formula	space group	system	experiment	method	remark	result
cubic EuHg	Pm-3m	relaxed from Pnma	-	r2SCAN	doubtful	density of electronic states g(E) within roughly 0.4 eV on either side of the Fermi level 2.433 states/eV per atom
MnFeCoNi9	P4mm	-	-	WC	-	density of electronic states g(E) within roughly 0.4 eV on either side of the Fermi level 1.029 states/eV per atom; spin polarization ratio near the Fermi energy -52.80 %; largest on-site spin moment 3.298 μ_B
TaNb2Si6	I212121	I212121 order with 33% unlike pairs	-	vdW-DF-cx	-	density of electronic states g(E) within roughly 0.4 eV on either side of the Fermi level 0.315 states/eV per atom
rhombohedral HfNb3O8	R-3m	-	-	r2SCAN	-	density of electronic states g(E) within roughly 0.4 eV on either side of the Fermi level 0.791 states/eV per atom
triclinic Zr10CrW	P-1	+1.6% equibiaxial strain in (001)	-	r2SCAN	-	density of electronic states g(E) within roughly 0.4 eV on either side of the Fermi level 1.285 states/eV per atom; energy difference ΔE with respect to the unstrained lattice 5.538 meV/atom; average in-plane stress (tensile positive) 2.372 GPa
Cu3AsS4	Amm2	-	-	OFR2	-	density of electronic states g(E) within roughly 0.4 eV on either side of the Fermi level 0.526 states/eV per atom
W	-	-	-	HSE06	-	density of electronic states g(E) within roughly 0.4 eV on either side of the Fermi level 0.360 states/eV per atom
CrGeAl2	I4/mmm	+1.8% shear strain between [100] and [001]	-	r2SCAN	-	density of electronic states g(E) within roughly 0.4 eV on either side of the Fermi level 0.387 states/eV per atom; largest on-site spin moment 2.605 μ_B
trigonal Cr2Se3	P-31c	-	Cr2Se3 (R-3): ordered moment = 2.6 μB (for Cr, 6.5 K, quoted from the magnetic structure study of Adachi et al.)	vdW-DF2	-	density of electronic states g(E) within roughly 0.4 eV on either side of the Fermi level 0.282 states/eV per atom; spin polarization ratio near the Fermi energy 78.82 %; largest on-site spin moment 2.998 μ_B
tetragonal BaMn2Ge2	I4/mmm	alternating spin-up and spin-down (001) planes	BaMn2Ge2 (I4/mmm): ordered moment = 3.6 μB (for Mn, roughly, at 2 K, by neutron diffraction)	rVV10	-	density of electronic states g(E) within roughly 0.4 eV on either side of the Fermi level 0.609 states/eV per atom; largest on-site spin moment 2.219 μ_B
orthorhombic In5AlP3Sb3	Amm2	uniaxial [010] strain of +2.4%, laterally clamped	-	PBEsol	-	density of electronic states g(E) within roughly 0.4 eV on either side of the Fermi level 0.379 states/eV per atom; energy difference ΔE with respect to the unstrained lattice 5.337 meV/atom; uniaxial stress (+ tensile, − compressive) 2.932 GPa
trigonal HfZr4Se5Te5	P3m1	uniaxial [1-100] strain of +3%, laterally clamped	-	HSE06	-	density of electronic states g(E) within roughly 0.4 eV on either side of the Fermi level 0.158 states/eV per atom
trigonal Zr4S6SeTe	P3m1	-	-	LAK	-	density of electronic states g(E) within roughly 0.4 eV on either side of the Fermi level 0.232 states/eV per atom
orthorhombic V2Pd	Cmmm	-	-	PBEsol	-	density of electronic states g(E) within roughly 0.4 eV on either side of the Fermi level 1.191 states/eV per atom; energy relative to the ordered Fmmm structure 85.29 meV/atom
trigonal Co7SnAl4	P-3m1	-	-	HSEsol	-	density of electronic states g(E) within roughly 0.4 eV on either side of the Fermi level 0.340 states/eV per atom; spin polarization ratio near the Fermi energy -46.39 %; largest on-site spin moment 1.917 μ_B
orthorhombic TaMn2B	Cmcm	-	-	PBEsol	-	density of electronic states g(E) within roughly 0.4 eV on either side of the Fermi level 0.794 states/eV per atom; isotropic shear modulus μ (Hill approximation) 185.3 GPa; Young's modulus E in the Hill approximation 461.3 GPa; maximum phonon frequency at Γ (simulation cell) 660.7 cm^-1; ν (Hill average) 0.244; polycrystalline longitudinal elastic wave velocity v_l 6.852 km/s